Simulation summary

## AlB2P2As (space group P3m1, No. 156), (11-20) slab, 8.7-Å-thick slab
r2SCAN+D3(BJ) results
E_vac − E_VBM: 5.3 eV

## ScIn3AlGaN6 (space group Cm, No. 8)
PBE results
enthalpy of formation: -0.6 eV atom⁻¹

## Si2CGe (space group P3m1, No. 156)
PBEsol results
N(E) within ~0.4 eV of EF: 0.227 states/eV per atom

## 2H-WSe2 (space group P63/mmc)
PBE0@PBE results
calculated widest DOS gap near the Fermi level EF: 1.988 eV
calculated energy gap between occupied and unoccupied states: 1.988 eV
expt.: band gap = 1.2 eV (indirect)

## Mn3FeTe4 (space group P-3m1, No. 164)
SevenNet-0 (machine-learned potential) results
atomic volume: 22 A^3/atom

## HfTiN2 (space group P4/mmm, No. 123)
PBE results
a: 3.126 Å
lattice constant c: 4.406 Å
volumetric mass density: 9.811 g/cm³
mean NN distance: 2.203 Å
separation of the closest pair of atoms: 2.203 Å

## Zn2STe (space group R3m, No. 160), (11-20) slab, 4.1-Å-thick slab
PBE results
mean NN distance: 2.359 Å
distance between the top and bottom atomic planes of the slab: 2.872 Å
separation of the closest pair of atoms: 2.276 Å

## ThTi2O6 (space group C2/m)
MACE-MPA-0 (machine-learned potential) results
enthalpy of formation: -3.5 eV atom⁻¹
expt.: formation enthalpy = -3097 kJ/mol (298 K, oxide melt drop solution calorimetry)

## B4SbP3 (space group P-43m), neutral B vacancy, 32-atom cell
PBE results
calculated energy gap between occupied and unoccupied states: 0.000 eV

## D019 Mg3Sn, (0001) slab, 12.9-Å-thick slab
r2SCAN results
mean NN distance: 3.102 Å
distance between the top and bottom atomic planes of the slab: 10.31 Å
separation of the closest pair of atoms: 3.085 Å

## Cd2SeTe (space group P3m1), (11-20) surface, 8.9 Å film
PBEsol results
E_vac − E_VBM: 5.6 eV

## SnBiSbTe4 (space group P2_1/m, No. 11)
LDA results
wavenumber of the lowest-lying optical phonon at the Brillouin zone centre (negative if imaginary): 35.17 cm-1

## NbW2CN2 (space group P-6m2, No. 187)
PBE results
N(E) within ~0.4 eV of EF: 0.265 states/eV per atom

## ScGaN2 (space group Pmc2_1, No. 26), (010) slab, 5.9-Å-thick slab
PBEsol results
mean NN distance: 1.975 Å
distance between the top and bottom atomic planes of the slab: 3.756 Å
separation of the closest pair of atoms: 1.951 Å

## barium calcium tungstate (space group I4/m, No. 87), K at the Ba position, sublattice concentration 1/6
r2SCAN+rVV10 results
cell spin magnetic moment: 0.998 μB
largest local spin magnetic moment μ_spin: 0.108 μB

## alpha-silicon nitride (space group P31c, No. 159)
PBEsol results
enthalpy of formation: -1.3 eV atom⁻¹
expt.: formation enthalpy = -828.9 kJ/mol (α)